Calculated properties

Cs2Ac2SeS3 (Pm, No. 6), +1.6% [100] uniaxial strain | HSE06 | theoretical band gap Eg 3.39 eV
InAl2BP4 (Amm2, No. 38) | LDA | theoretical band gap Eg 0.51 eV
BaRh2Sn (R-3m) | AM05 | theoretical band gap Eg 0.00 eV
L12 CrNi3, -2% [001] uniaxial strain | PBEsol | theoretical band gap Eg 0.00 eV
γ-germanium nitride (Fd-3m, No. 227), -1% [001] uniaxial strain | evGW0@PBEsol | theoretical band gap Eg 3.20 eV
hexagonal La2O3 (P-3m1), +2% uniaxial strain along [1-100] | HSE06 | theoretical band gap Eg 5.17 eV [observed: unstrained La2O3 (P-3m1): band gap = 6.0 eV (indirect, approximate)]
Ti2IrAl5 (C222, No. 21) | HSE06 | theoretical band gap Eg 0.00 eV
BeCu2GeTe4 (I-42m) | HSE06 (remark: doubtful) | theoretical band gap Eg 0.34 eV
La2NiZn (Amm2, No. 38) | OFR2 | theoretical band gap Eg 0.00 eV
HfZrVN3 (P-6m2) | HSE06 | theoretical band gap Eg 0.00 eV
NaGdSe2 (R-3m, No. 166) | PBEsol | theoretical band gap Eg 1.32 eV
wurtzite zinc telluride (P63mc, No. 186) | OFR2 | theoretical band gap Eg 1.46 eV [observed: ZnTe (P63mc): band gap = 2.3 eV (nanostructure, micro-photoluminescence of single nanowires at room temperature)]
Sc2Te3 (R-3c) | GW (G₀W₀@r2SCAN) | theoretical band gap Eg 1.44 eV
TiSn3S6Se2 (C2/m), on the lattice of HfSn3S6Se2 | GW (G₀W₀@r2SCAN) | theoretical band gap Eg 1.09 eV
KNa2VO4 (I-42m), at 2.5 GPa | vdW-DF3-opt2 | theoretical band gap Eg 3.82 eV
LaVO4 (lanthanum vanadate) (I41/a, No. 88), at 1.5 GPa | HSE06 | theoretical band gap Eg 4.70 eV [observed: LaVO4 (monoclinic monazite, P21/c) at ambient pressure: band gap = 3.5 eV (powder)]